Computed values

With HISS, we obtain for the (110) surface of FeCoAl2 (Fm-3m) (6.0 Å film) an electronic DOS in a window of about ±0.2 eV centered on the Fermi energy of 0.146 states/eV per atom, a spin polarization near EF of 46.14 % and a highest spin moment of any atom of 3.157 μ_B. Calculations on a (110) slab of Hf3SiN (Cmcm) (12.9 Å thick layer) with r2SCAN yield an electronic DOS in a window of about ±0.2 eV centered on the Fermi energy of 0.564 states/eV per atom. Calculations on CuSbSe (Pmn21) with r2SCAN yield an electronic DOS in a window of about ±0.2 eV centered on the Fermi energy of 0.330 states/eV per atom. Calculations on LaScP2 (R-3m) with HSE03 yield an electronic DOS in a window of about ±0.2 eV centered on the Fermi energy of 0.089 states/eV per atom. With HISS, we obtain for a (110) slab of Cu3AsTe4 (Pmn21) (10.9 Å thick layer) an electronic DOS in a window of about ±0.2 eV centered on the Fermi energy of 0.404 states/eV per atom. Calculations on a (100) slab of Pd5Au2Te (I4/mmm) (10.2 Å thick layer) with TASK yield an electronic DOS in a window of about ±0.2 eV centered on the Fermi energy of 0.637 states/eV per atom. Calculations on the (001) surface of HfMoGe (Pnma) (8.3 Å film) with PBEsol yield an electronic DOS in a window of about ±0.2 eV centered on the Fermi energy of 0.589 states/eV per atom. Calculations on a (001) slab of Mg2Y (I41/amd) (6.9 Å thick layer) with r2SCAN+D3(BJ)-ATM+SOC yield an electronic DOS in a window of about ±0.2 eV centered on the Fermi energy of 0.766 states/eV per atom. Calculations on the (110) surface of Sc5Al3 (P4/mmm) (11.0 Å film) with HSE06 yield an electronic DOS in a window of about ±0.2 eV centered on the Fermi energy of 0.709 states/eV per atom. Calculations on the (010) surface of LaIrAl (Pnma) (4.2 Å film) with PBEsol yield an electronic DOS in a window of about ±0.2 eV centered on the Fermi energy of 0.649 states/eV per atom. With r2SCAN+rVV10, we obtain for La2AuCu (Pmn21) an electronic DOS in a window of about ±0.2 eV centered on the Fermi energy of 0.644 states/eV per atom. Calculations on a (101) slab of NiCu4Al5 (P4/mmm) (11.6 Å thick layer) with r2SCAN+rVV10 yield an electronic DOS in a window of about ±0.2 eV centered on the Fermi energy of 0.290 states/eV per atom. With MVS, we obtain for a (11-20) slab of Ba3Au (R-3m) (11.5 Å thick layer) an electronic DOS in a window of about ±0.2 eV centered on the Fermi energy of 1.331 states/eV per atom. Calculations on a (100) slab of EuGa2Al2 (I4/mmm) (4.2 Å thick layer) with r2SCAN yield an electronic DOS in a window of about ±0.2 eV centered on the Fermi energy of 0.712 states/eV per atom, a spin polarization near EF of 70.12 % and a highest spin moment of any atom of 7.019 μ_B. With r2SCAN, we obtain for a thin (001)-oriented layer of La2SnO (around 9 Å in thickness, indices relative to the ordered structure's axes) an electronic DOS in a window of about ±0.2 eV centered on the Fermi energy of 0.229 states/eV per atom. Calculations on ZrTiCoPd (P4mm) with r2SCAN yield an electronic DOS in a window of about ±0.2 eV centered on the Fermi energy of 0.838 states/eV per atom and a mean Fermi velocity ⟨vF⟩ of 2.931 10⁵ m/s. With N12, we obtain for Sr6Rh2Ag (P-31m) an electronic DOS in a window of about ±0.2 eV centered on the Fermi energy of 0.569 states/eV per atom. Calculations on TaWGe (P-62m) with PBEsol yield an electronic DOS in a window of about ±0.2 eV centered on the Fermi energy of 0.338 states/eV per atom, an arithmetic mean of the Voigt and Reuss shear moduli of 111.7 GPa, a Young's modulus E in the Hill approximation of 290.9 GPa, a single-crystal elastic constant C11 of 389.1 GPa, a single-crystal elastic constant C12 of 179.7 GPa and a single-crystal elastic constant C13 of 184.8 GPa. Calculations on EuAuAs (P63/mmc) with PBEsol+U+SOC yield an electronic DOS in a window of about ±0.2 eV centered on the Fermi energy of 0.092 states/eV per atom, a highest spin moment of any atom of 6.695 μ_B and a highest atom-resolved orbital moment mL in absolute value of 0.030 μ_B. Calculations on a (10-10) slab of TaMnGe (P-62m) (5.6 Å thick layer) with HSE12s yield an electronic DOS in a window of about ±0.2 eV centered on the Fermi energy of 0.634 states/eV per atom, a spin polarization near EF of -31.55 % and a highest spin moment of any atom of 4.096 μ_B. With r2SCAN, we obtain for a (100) slab of NbNiAl2 (I-4m2) (7.5 Å thick layer) an electronic DOS in a window of about ±0.2 eV centered on the Fermi energy of 0.825 states/eV per atom. Calculations on a (100) slab of NbPd4 (I4/m) (6.2 Å thick layer) with LDA yield an electronic DOS in a window of about ±0.2 eV centered on the Fermi energy of 0.951 states/eV per atom. With HSE06, we obtain for the (100) surface of TaRuRhGa (I-4m2) (10.3 Å film) an electronic DOS in a window of about ±0.2 eV centered on the Fermi energy of 0.413 states/eV per atom. Calculations on Rh7Co2 (P-31m) with r2SCAN (remark: not the ground state) yield an electronic DOS in a window of about ±0.2 eV centered on the Fermi energy of 1.216 states/eV per atom, a spin polarization near EF of -6.25 % and a highest spin moment of any atom of 2.253 μ_B. With HSE06, we obtain for a (001) slab of Ti2TaCo3 (Imma) (17.6 Å thick layer) an electronic DOS in a window of about ±0.2 eV centered on the Fermi energy of 0.362 states/eV per atom. With HSE06, we obtain for a thin (001)-oriented layer of TaPt2 (around 10 angstroms thick, outermost platinum swapped out for palladium) an electronic DOS in a window of about ±0.2 eV centered on the Fermi energy of 0.571 states/eV per atom. With PBEsol, we obtain for a (010) slab of Y4AlSe2 (Cmcm) (13.2 Å thick layer) an electronic DOS in a window of about ±0.2 eV centered on the Fermi energy of 0.923 states/eV per atom. Calculations on the (001) surface of FeIr2 (C2/m) (12.1 Å film) with HSE06 (remark: not the ground state) yield an electronic DOS in a window of about ±0.2 eV centered on the Fermi energy of 0.574 states/eV per atom, a spin polarization near EF of -4.19 % and a highest spin moment of any atom of 3.669 μ_B. With HSE06, we obtain for Ti5In2Sn (I4/mmm) an electronic DOS in a window of about ±0.2 eV centered on the Fermi energy of 0.647 states/eV per atom. In the lab, LaCo2P2 (tetragonal ThCr2Si2-type, I4/mmm) shows an ordered moment of 0.44 μB (for Co, neutron powder diffraction). With HSE06, we obtain for LaCo2P2 (P4/nmm) an electronic DOS in a window of about ±0.2 eV centered on the Fermi energy of 0.335 states/eV per atom, a spin polarization near EF of -8.90 % and a highest spin moment of any atom of 1.331 μ_B. Calculations on a (100) slab of TiCo5 (Cmmm) (5.2 Å thick layer) with BEEF-vdW (remark: doubtful) yield an electronic DOS in a window of about ±0.2 eV centered on the Fermi energy of 1.414 states/eV per atom, a spin polarization near EF of -62.57 % and a highest spin moment of any atom of 1.749 μ_B. With SG4, we obtain for NbRu5Al4 (P4/mmm) an electronic DOS in a window of about ±0.2 eV centered on the Fermi energy of 0.611 states/eV per atom.